Calculated properties

* orthorhombic MgGa4S7 (No. 31): DFT (r2SCAN) shear modulus 20.3 GPa, Young's modulus 49.1 GPa, Poisson ratio 0.21, density 3.07 g/cm³, hydrostatic bulk modulus 28.3 GPa, universal anisotropy index 0.82
* Sr2FeAsO6 (Fm-3m): r2SCAN+U shear modulus 112 GPa, Young's modulus 278 GPa, Poisson ratio 0.24, density 5.86 g/cm³, hydrostatic bulk modulus 177 GPa, universal anisotropy index 0.16
* triclinic CrV2O6 (No. 2): r2SCAN+U shear modulus 42.4 GPa, Young's modulus 108 GPa, Poisson ratio 0.28, density 3.60 g/cm³, hydrostatic bulk modulus 79.3 GPa, universal anisotropy index 0.59
* trigonal V5W4 (No. 164): DFT (r2SCAN) shear modulus 46.2 GPa, Young's modulus 131 GPa, Poisson ratio 0.41, density 12.7 g/cm³, hydrostatic bulk modulus 245 GPa, universal anisotropy index 1.3
* orthorhombic Ba2SrS3 (No. 71): r2SCAN+rVV10 shear modulus 28.9 GPa, Young's modulus 72.3 GPa, Poisson ratio 0.25, density 4.11 g/cm³, hydrostatic bulk modulus 48.6 GPa, universal anisotropy index 0.83
* rhombohedral IrPt4 (No. 166): DFT (r2SCAN) shear modulus 79.7 GPa, Young's modulus 219 GPa, Poisson ratio 0.37, density 21.4 g/cm³, hydrostatic bulk modulus 290 GPa, universal anisotropy index 0.34
* tetragonal AlAsO4 (No. 109): DFT (r2SCAN) shear modulus 152 GPa, Young's modulus 375 GPa, Poisson ratio 0.23, density 5.12 g/cm³, hydrostatic bulk modulus 228 GPa, universal anisotropy index 1.0; vs experiment: AlAsO4 (low-quartz type, P3121): bulk modulus = 36 GPa (single crystal, single-crystal X-ray diffraction in diamond-anvil cell); AlAsO4 (trigonal, P3121): density = 3.36 g/cm³ (293 K, X-ray density)
* MgTi4InN2 (P-6m2): DFT (r2SCAN) shear modulus 88.2 GPa, Young's modulus 214 GPa, Poisson ratio 0.21, density 5.13 g/cm³, hydrostatic bulk modulus 125 GPa, universal anisotropy index 0.06
* tetragonal NbPd3Al2 (No. 123): DFT (r2SCAN) shear modulus 64.6 GPa, Young's modulus 173 GPa, Poisson ratio 0.34, density 8.70 g/cm³, hydrostatic bulk modulus 184 GPa, universal anisotropy index 1.6
* Al5P3S3 (Pmm2): DFT (r2SCAN) shear modulus 33.9 GPa, Young's modulus 85.4 GPa, Poisson ratio 0.26, density 2.29 g/cm³, hydrostatic bulk modulus 59.6 GPa, universal anisotropy index 1.1
* orthorhombic PdAu2Zn4 (No. 65): DFT (r2SCAN) shear modulus 32.1 GPa, Young's modulus 88.5 GPa, Poisson ratio 0.38, density 11.1 g/cm³, hydrostatic bulk modulus 120 GPa, universal anisotropy index 1.8
* NaVO2F2 (P21): DFT (r2SCAN) shear modulus 22.3 GPa, Young's modulus 58.2 GPa, Poisson ratio 0.30, density 3.15 g/cm³, hydrostatic bulk modulus 47.4 GPa, universal anisotropy index 3.1
* orthorhombic TmCoSn (No. 62): DFT (r2SCAN) shear modulus 51.8 GPa, Young's modulus 128 GPa, Poisson ratio 0.24, density 9.51 g/cm³, hydrostatic bulk modulus 79.7 GPa, universal anisotropy index 0.16
* cubic Ni2AuSn (No. 225): DFT (r2SCAN) shear modulus 28.8 GPa, Young's modulus 81.8 GPa, Poisson ratio 0.42, density 12.5 g/cm³, hydrostatic bulk modulus 167 GPa, universal anisotropy index 12
* rhombohedral Mg2Zn3Al (No. 166): DFT (r2SCAN) shear modulus 28.8 GPa, Young's modulus 76.2 GPa, Poisson ratio 0.32, density 4.52 g/cm³, hydrostatic bulk modulus 71.5 GPa, universal anisotropy index 0.28
* tetragonal VMnAl (No. 107): DFT (r2SCAN) shear modulus 91.1 GPa, Young's modulus 211 GPa, Poisson ratio 0.16, density 5.28 g/cm³, hydrostatic bulk modulus 103 GPa, universal anisotropy index 0.48